crystal, space group, system, functional, remark, result, observed
Ga5AlPSb5, Cm, -, SevenNet-0 (machine-learned potential), -, Debye characteristic temperature from elastic data 206.9 K, -
rock-salt LiCl, Fm-3m, -1% biaxial strain in the (001) plane, r2SCAN, -, volume 16.2 Å3/atom, unstrained LiCl (Fm-3m): volume = 17.00 Å³/atom (diffraction)
GeInSbSe4, I-4m2, on the lattice of GeBiSbSe4, LDA, doubtful, electronic density of states near the Fermi level (within about 0.2 eV) 0.189 states/eV per atom, -
CuNi2Co, "P2/m, #10", "(010) biaxial strain, ε = -1.2%", PBEsol, -, electronic density of states near the Fermi level (within about 0.2 eV) 1.278 states/eV per atom; Fermi-surface average of vF 2.442 10⁵ m/s; near-EF spin polarization -72.39 %; largest local magnetic moment (spin contribution) 1.706 Bohr magnetons; strain energy per atom 4.861 meV per atom, -
NbAs, "I41md, #109", -, PBE, -, Hill-averaged shear modulus GH 85.90 GPa; Hill Young's modulus EH 218.5 GPa; second-order elastic constant C11 264.9 GPa; second-order elastic constant C12 137.1 GPa; second-order elastic constant C13 107.9 GPa; second-order elastic constant C33 215.3 GPa, -
TiCs2BrI5, "I4mm, #107", -, PET-OMAD-S (machine-learned potential), -, Hill-averaged shear modulus GH 6.60 GPa; Hill Young's modulus EH 16.81 GPa; second-order elastic constant C11 23.24 GPa; second-order elastic constant C12 5.00 GPa; second-order elastic constant C13 9.16 GPa; second-order elastic constant C33 18.04 GPa, -
Hf2SSe3, "P-3m1, #164", "P-3m1 configuration, 12% heteroatomic pairs", LDA, doubtful: it includes the strain energy of another functional's geometry, ΔE vs. P3m1 order 2.586 meV per atom, -
GaScN2, "P4/mmm, #123", "(001) biaxial strain, ε = +4.5%", r2SCAN, -, volume 11.2 Å3/atom, -
Ga8Te3Se3S2, "Cm, #8", "+4.5% uniaxial deformation along [010], cell otherwise fixed", PBE+D3(BJ), -, strain energy per atom 12.23 meV per atom; uniaxial stress (tension positive) 3.306 GPa, -
NbSiC2, "P3m1, #156", in the TiSiC2 lattice, r2SCAN, -, electronic density of states near the Fermi level (within about 0.2 eV) 0.273 states/eV per atom, -
Ti3VSi2Ge2, Pmmm, at 12 GPa, r2SCAN, without LO-TO splitting, highest optical phonon frequency at Γ 404 1/cm, -
TaTi2HfO8, "Pm, #6", -, r2SCAN, -, crystal density 7.075 g/cm^3; mean nearest-neighbour distance 1.979 Å; lattice parameter along the a axis 4.710 Å; unit-cell parameter b 3.078 Å; lattice constant c 9.442 Å; β (conventional cell) 90.61 °, -
Hf3Ti2O10, I4/mmm, on the lattice of Hf3Zr2O10, r2SCAN, -, calculated Eg 1.63 eV, -
Sn4Se5S3, "Cm, #8", +0.5% [100] uniaxial strain, HSE06@PBE, -, calculated Eg 1.02 eV, -
Li6SiMoO8, "Pm, #6", -, PBE, -, lattice parameter along the a axis 5.012 Å; unit-cell parameter b 6.345 Å; lattice constant c 5.462 Å; crystal density 2.808 g/cm^3; mean nearest-neighbour distance 1.790 Å; β (conventional cell) 90.04 °, -
Ti, Im-3m, -, PW91, -, electronic density of states near the Fermi level (within about 0.2 eV) 2.305 states/eV per atom; Fermi-surface average of vF 2.968 10⁵ m/s, -
Cd3ZnSe4, Cm, -, PET-MAD-S 1.6 (machine-learned potential), -, Hill-averaged shear modulus GH 17.60 GPa; Hill Young's modulus EH 47.30 GPa, -
Mg8S7Se, "P3m1, #156", "+1% uniaxial deformation along [0001], cell otherwise fixed", PET-OMat-S (machine-learned potential), -, strain energy per atom 0.634 meV per atom; uniaxial stress (tension positive) 0.870 GPa, -
CuAu-type InCuSe2, -, "+2% (001) biaxial strain, out-of-plane dimension fixed", PET-OMat-S (machine-learned potential), -, strain energy per atom 7.148 meV per atom; average in-plane stress (tensile positive) 2.154 GPa, -
GeSi2N4, "P21/m, #11", at a pressure of 5 GPa, PBEsol, -, lattice parameter along the a axis 7.678 Å; unit-cell parameter b 2.946 Å; lattice constant c 7.717 Å; crystal density 4.045 g/cm^3; mean nearest-neighbour distance 1.737 Å; shortest N–neighbor distance in the first coordination shell 1.721 Å, -
antifluorite Li2Te, -, -1.5% [001] uniaxial strain, GW (G₀W₀@PBE), -, calculated Eg 3.68 eV, -
C15 ScAl2, Fd-3m, at 2.5 GPa, PBEsol, -, electronic density of states near the Fermi level (within about 0.2 eV) 0.609 states/eV per atom, -
W5ZrN6, "C2/m, #12", -, PBEsol, -, heat of formation -0.37 eV per atom, -
Zn3SSe2, "I-4m2, #119", -2% [001] uniaxial strain, PBEsol, -, strain energy per atom 1.340 meV per atom; uniaxial stress (tension positive) -0.988 GPa, -